At the GLLB-SC level, Ge4SSe3 (Pm) (-0.5% uniaxial strain along [001]) (remark: doubtful) shows a hole conductivity effective mass (directional harmonic mean) of 0.528 m_0.
According to PBE, La2Co2AlAs (P4mm) (+1.5% biaxial strain in the (001) plane) has a mean atomic volume of 21.3 Å³/atom.
According to PBE, ordered MgSn0.5Si0.5O3 (Cm) has a mean atomic volume of 11.2 Å³/atom.
According to r2SCAN, a two-dimensional (2D) nanosheet of ZrSnP2Cl2 (remark: doubtful) has an ionization energy of 5.94 eV.
According to PBEsol, WC (Fm-3m) (-1.5% biaxial strain in the (110) plane, other dimensions held) has an electronic DOS in a window of about ±0.2 eV centered on the Fermi energy of 0.501 states/eV per atom, an energy relative to the unstrained structure of 13.17 meV per atom and a mean in-plane stress σ∥ (positive = tensile) of -14.51 GPa.
According to MACE-MPA-0 (machine-learned potential), Zr2AlC MAX phase (P63/mmc) (-3% biaxial strain in the (0001) plane, other dimensions held) has an energy relative to the unstrained structure of 30.66 meV per atom and a mean in-plane stress σ∥ (positive = tensile) of -9.884 GPa.
According to PBE, PtMoSe3Te (P3m1) has a calculated Eg of 0.00 eV.
As measured, ZnGeN2 (Pna21) has a band gap of 3.2 eV (powder, diffuse reflectance at room temperature). At the PBE0 level, ZnGeN2 (R3m) shows a calculated Eg of 1.03 eV.
According to PBE+U, Cs2Fe2As2O9 (P-1) has a mean atomic volume of 19.7 Å³/atom.
In experiments on GeS2 (P21/c), the formation enthalpy is -125 kJ/mol (at 298 K, by fluorine bomb calorimetry). According to PBE+D3(BJ), CdI2-type germanium disulfide has a formation energy from the elements of -0.35 eV per atom.
At the PBE level, AlSn (Pm-3m) shows a mean atomic volume of 22.7 Å³/atom.
At the PET-OMat-S (machine-learned potential) level, InGa3Al2N6 (Cm) (+3% biaxial strain in the (010) plane, other dimensions held) shows an energy relative to the unstrained structure of 25.46 meV per atom and a mean in-plane stress σ∥ (positive = tensile) of 10.66 GPa.